Crystal  Symmetry  System  experiment  Theory  Formation energy [eV/atom]
W2InN5  No. 143  -  -  r2SCAN meta-GGA  -0.28
MoV2Sr3Ge3  No. 59  -  -  r2SCAN meta-GGA  -0.44
HfNiYN3  No. 12  -  -  r2SCAN meta-GGA  -1.37
BOF  No. 9  -  BOF (phase not stated): formation enthalpy = -2.826 eV/atom (298.15 K, solution calorimetry)  r2SCAN+rVV10  -2.76
V3SrNSe4  No. 59  -  -  HSE06 hybrid DFT  -1.39
TcMoP2  No. 187  -  -  r2SCAN meta-GGA  -0.63
orthorhombic LaFeO3  Pnma  -  formation enthalpy = -1374 kJ/mol (298 K)  r2SCAN meta-GGA  -2.79
Fe2AlSe4  P-3m1  -  -  r2SCAN meta-GGA  -0.56
Mg2ScSi2  No. 26  -  -  r2SCAN meta-GGA  -0.36
NbTaGe2As6  No. 12  -  -  r2SCAN+rVV10  -0.32
TiHfCrO7  No. 147  -  -  r2SCAN+rVV10  -2.73
Y4B3  No. 47  spin-paired calculation  -  r2SCAN meta-GGA  -0.36
Ag2LiF6  No. 15  -  -  r2SCAN meta-GGA  -1.66
Bi2NaSbO6  No. 2  spin-paired calculation  -  r2SCAN+rVV10  -1.53
CrS  P21/c  -  CrS (phase not stated): formation enthalpy = -155.7 kJ/mol (298 K)  HSE06 hybrid DFT  -1.03
Au3Mn2Sb3  No. 123  -  -  r2SCAN+rVV10  -0.05
MoTiC2  No. 194  -  -  DFT (PBEsol)  -0.36
AgCu3PO2  No. 156  -  -  r2SCAN+rVV10  -0.65
Sc2BaO4  No. 227  -  -  r2SCAN meta-GGA  -3.50
Ag3Sc2Sb3  No. 166  -  -  r2SCAN+rVV10  -0.46
BaMn3FeF11  R3c  -  -  r2SCAN meta-GGA  -3.07
RuNbCrSe6  No. 8  -  -  r2SCAN+rVV10  -0.59
La5YGe4  R3  -  -  r2SCAN meta-GGA  -0.89
TiSi2N4  Fd-3m  -  -  r2SCAN meta-GGA  -1.13
Na5SiP3  No. 14  -  -  HSE06 hybrid DFT  -0.48
IrNi6  No. 139  -  -  r2SCAN meta-GGA  0.05
CaSc5Mn3  P-1  -  -  r2SCAN meta-GGA  -0.01
ordered Cs0.6Li0.4I  No. 62  -  -  r2SCAN meta-GGA  -1.61
MoAl6O12  No. 148  -  -  HSE06 hybrid DFT  -2.82
L12 CuNi3  -  -  -  r2SCAN meta-GGA  0.05
Ga3Nb5  No. 140  -  formation enthalpy = -212 kJ/mol (give or take 0.018, by direct synthesis calorimetry)  DFT (PBEsol)  -0.37
NaOsO3  R-3  -  -  HSE06 hybrid DFT  -1.26